Simulation summary

RS-DDH predicts that Sr₅MgO₆ (No. 12) ((100) biaxial strain, ε = +3%) has a computed smallest direct gap of 5.636 eV. r2SCAN gives ordered Sn₀.₂Ge₀.₁Si₀.₇ (No. 44) a bulk modulus of 80 GPa. PET-OMAD-S (machine-learned potential) predicts that ZrTiZn₂Si₄ (No. 99) has a bulk modulus of 120 GPa. PBEsol predicts that ordered RuGe₀.₂₅Si₀.₇₅ (No. 146) (under 2 GPa) has a computed band gap of 0.18 eV. r2SCAN gives BaSr₃Mg₂As₄ (No. 8) a hole mass (harmonic mean over directions) of 0.483 m_e. PBEsol gives ordered AlP₀.₅As₀.₅ (No. 160) a transverse speed of sound in a polycrystal of 3.731 km/s and an elastic Debye temperature of 443.7 K. PBEsol gives TiIrCoAl (No. 216) (under 4 GPa) (remark: without LO-TO splitting) a top optical phonon of 341 cm-1. r2SCAN predicts that BaSrTa₂O₆ (No. 123) (strained +2.4% in shear between [001] and [110]) has a mean distance to the nearest neighbour of 2.186 Å, a shortest distance from Ba to its first shell of neighbours of 2.872 Å and a longest distance from Ba to its first shell of neighbours of 2.932 Å. LAK predicts that YMnCoGe₂ (No. 22) has a net moment of 1.03 μB/atom. AFQMC predicts that BiPS₂I₂ (No. 6) has a cohesive energy of 2.707 eV/atom. LDA gives RbCl₂F (No. 123) (remark: without LO-TO splitting) a top optical phonon of 452 cm-1. LAK gives TaSiC₂ (No. 160) a density of states within about 0.2 eV of the Fermi level of 0.352 states/eV per atom and a mean Fermi velocity of 3.713 10⁵ m/s. DD-r2SCANH predicts that vacancy-ordered double perovskite Rb₂PtBr₆ (No. 225) has a computed band gap of 3.34 eV. PBEsol predicts that Cu2SiSe3 (Imm2) (at 1 GPa) has a density of states within about 0.2 eV of the Fermi level of 0.103 states/eV per atom. r2SCAN gives Na₄AuIBrCl (No. 10) (-1.6% axial strain in the [001] direction) an energy relative to the unstrained cell of 0.615 meV/atom and a uniaxial stress, positive in tension of -0.453 GPa. optB88-vdW gives 3R-WSe₂ (No. 160) ((0001) biaxial strain, ε = +0.5%) a volume of 21.7 Å³/atom. When unstrained WSe2 (P63/mmc) is measured, the volume is 20.26 Å³/atom (diffraction). HSE06 gives MgTl₂ZnF₆ (No. 225) an energy of formation of -2.56 eV/atom. PBEsol gives Sr₂ZrO₃F₂ (No. 129) a hole mass (harmonic mean over directions) of 1.581 m_e. HSE06 gives IrCuAl₄ (No. 124) a computed band gap of 0.00 eV. PBEsol predicts that K2NaAg3Sb2 (R-3m) has a hole mass (harmonic mean over directions) of 0.572 m_e, an elastic constant C11 of 42.59 GPa, an elastic constant C12 of 14.04 GPa, an elastic constant C13 of 12.50 GPa and an elastic constant C33 of 45.16 GPa. HSE12s predicts that Sr3PdAs4 (Immm) (-1.2% biaxial strain in the (001) plane) has a volume of 26.8 Å³/atom. HSE06 predicts that Pd₉InSb₂ (No. 164) has a density of states within about 0.4 eV of the Fermi level of 0.256 states/eV per atom. vdW-DF2 predicts that In2Ge2O7 (Fd-3m) has a volume of 11.6 Å³/atom. Experiment gives In2Ge2O7 (C2/m) a volume of 12.54 Å³/atom (diffraction). rVV10 gives ZrV₂S₂Se₄ (No. 5) a density of states within about 0.2 eV of the Fermi level of 0.517 states/eV per atom, a spin polarisation near the Fermi level of 77.07 % and a largest spin moment on one atom of 1.134 μB.